DFT results

| crystal | space group | system | observed | functional | remark | V/N [Å^3/atom] |
|---|---|---|---|---|---|---|
| In3AlN3Sb | No. 6 | - | - | r²SCAN | - | 19 |
| In3Cu2Co2Sb3 | No. 156 | - | - | r²SCAN | - | 19 |
| Ti4O5 | I4/m | -1% biaxial strain in the (100) plane | - | GFN1-xTB (tight binding) | - | 10 |
| SrAu2Zn2 | No. 129 | - | - | DFT-LDA | doubtful: it relaxed to a cell whose proportions differ from the given one's by over 8% | 20 |
| Sn2CdHgTe4 | P2/m | - | - | GGA-PBEsol | - | 29 |
| PdAgZnAl | P4/nmm | - | - | GGA-PBEsol | - | 15 |
| magnesium metagermanate | No. 99 | - | MgGeO3 (C2/c): volume 10.88 Å³/atom (293 K, diffraction) | DFT-LDA | - | 11 |
| CuGeOS | P4/nmm | - | - | r2SCAN+rVV10 | - | 18 |
| gamma-selenium dioxide | - | -2% biaxial strain in the (001) plane | unstrained SeO2 (P42/mbc): volume 14.75 Å³/atom (286 K, diffraction) | r2SCAN+D3(BJ) | - | 14 |
| TaNb2MoC4 | Cm | - | - | HSEsol | - | 11 |
| ordered AgTaSe2.5S0.5 | No. 8 | -2% uniaxial strain along [010] | - | PET-OMAD-S (machine-learned potential) | - | 20 |
| C2HgN2Se2 | No. 14 | -2% uniaxial strain along [010] | - | rVV10 | - | 21 |
| Ta4PtCu3Al4 | No. 38 | at 10 GPa | - | GGA-PBEsol | - | 14 |
| tetragonal CHN | No. 107 | at 1.5 GPa | - | PET-OMAD-S+D3(BJ) (machine-learned potential) | - | 11 |
| Fe2PtNi9 | No. 123 | - | - | MACE-MPA-0 (machine-learned potential) | - | 12 |
| delta-Pd2Al3 | - | - | - | N12 | - | 16 |
| NaBrF2 | R-3m | -2.4% biaxial strain in the (0001) plane | - | WC | - | 18 |
| Li2AgAsSeS3 | Cm | -2.4% biaxial strain in the (100) plane | - | GGA-PBEsol | - | 21 |
| YFe2N6 | No. 191 | - | - | SCAN+rVV10 | - | 10 |
| K3AlF6 | Fm-3m | started as Fm-3m | - | r²SCAN | - | 16 |
| Pb5HgSeTe5 | P3m1 | - | - | GGA-PBEsol | - | 32 |
| Cs2NiTeO6 | No. 164 | at 4 GPa | - | GGA-PBEsol | - | 16 |
| B20 chromium monogermanide | No. 198 | -1% biaxial strain in the (001) plane | - | GGA-PBEsol | - | 13 |
| CCl3F3Si | C2/m | - | volume 21.24 Å³/atom (diffraction) | HSE06+D3 | - | 22 |